First-principles data

1. cadmium tetraphosphide [P21/c]: DFT-r2SCAN volume per atom 20.7 Å³/atom; vs measured: volume 20.67 Å³/atom (diffraction)
2. Al3PAsSb [P3m1], applied [0001]–[11-20] shear of +0.75%: DFT-r2SCAN (remark: without LO-TO splitting) highest-frequency Γ mode without LO–TO splitting 433 cm⁻¹
3. strontium manganese oxide (Sr2Mn2O5) [Pbam]: DFT (LDA) (remark: not the ground state) computed bandgap 0.00 eV
4. galena (PbS) [Fm-3m]: DFT-PBE computed E_g^dir 0.305 eV; vs measured: smallest direct gap 0.41 eV (rocksalt, 300 K)
5. Nb6C5N [C2/m]: DFT (LDA) volume per atom 10.8 Å³/atom
6. rubidium titanium selenide (Rb4TiSe4) [P-43m]: DFT (LDA) K_0 20 GPa
7. zirconium chromium nitride (ZrCr3N4) [Cmmm], external pressure of 3 GPa: DFT-PBE electronic DOS in a window of about ±0.2 eV centered on the Fermi energy 0.415 states/eV per atom, spin polarisation of the electronic states near the Fermi level 33.29 %, maximum local spin moment 2.654 Bohr magnetons
8. Pd4Co2Ge2Si [Pm]: PET-OMat-S (machine-learned potential) volume per atom 14.3 Å³/atom
9. ordered Hf0.25Ti0.75 [Imm2]: DFT-PBEsol volume per atom 18.0 Å³/atom
10. magnesium cadmium oxide (Mg2CdO3) [C2/m]: DFT (LDA) computed E_g^dir 2.471 eV
11. α-molybdenum digermanide, (001) biaxial strain, ε = +3%: SevenNet-0 (machine-learned potential) strain energy 21.46 meV/atom, average in-plane stress (tensile positive) 6.543 GPa
12. intermetallic Co2PtNi [Cmmm], -2.25% axial strain in the [001] direction: vdW-DF-C09 total magnetic moment per atom 1.08 μB/atom
13. CrPS4 [C2/m], spins ferromagnetic: rev-vdW-DF2 total magnetic moment per atom 0.50 μB/atom
14. hafnium vanadium oxide (HfVO4) [Cmmm], +0.75% axial strain in the [001] direction: DFT-PBE total magnetic moment per atom 0.17 μB/atom
15. tantalum cobalt arsenide (TaCo2As) [I41/amd]: DFT-PBE maximum local spin moment 1.360 Bohr magnetons
16. Ga3As2Sb [P3m1], (0001) biaxial strain, ε = +1%: DFT-PBE unit-cell parameter a 4.223 Å, length of lattice vector c 20.39 Å, volumetric mass density 5.071 g/cm^3, mean nearest-neighbour (NN) spacing 2.524 Å, shortest center-to-vertex distance in the Sb coordination polyhedron 2.629 Å, longest Sb bond length in the first coordination shell 2.692 Å
17. potassium lanthanum titanium oxide (KLaTi2O6) [P4/mmm]: PET-OMAD-S (machine-learned potential) volume per atom 11.9 Å³/atom
18. Ti2TaVSi4 [Pmm2]: WC electronic DOS in a window of about ±0.2 eV centered on the Fermi energy 0.614 states/eV per atom
19. SbB3N4 [Imm2]: GFN1-xTB (tight binding) computed bandgap 0.00 eV
20. SnSbF [P-6m2], at 8 GPa: PBE+D3(BJ) electronic DOS in a window of about ±0.2 eV centered on the Fermi energy 0.415 states/eV per atom, mean magnitude of the group velocity on the Fermi surface 7.672 10⁵ m/s
21. PbRbI2Br [P4/mmm], external pressure of 1 GPa: DFT-PBEsol volume per atom 43.6 Å³/atom
22. magnesium cadmium zinc oxide (MgCdZnO3) [P21], (001) biaxial strain, ε = +3%: DFT-PBEsol (remark: doubtful: it relaxed to a cell whose proportions differ from the given one's by over 8%) volume per atom 13.0 Å³/atom
23. AlIn3O6 [R-3]: DFT-r2SCAN E_form -2.17 eV per atom
24. silver lithium tantalum oxide (AgLiTa2O6) [R3]: MACE-MPA-0 (machine-learned potential) (remark: without LO-TO splitting) highest-frequency Γ mode without LO–TO splitting 889 cm⁻¹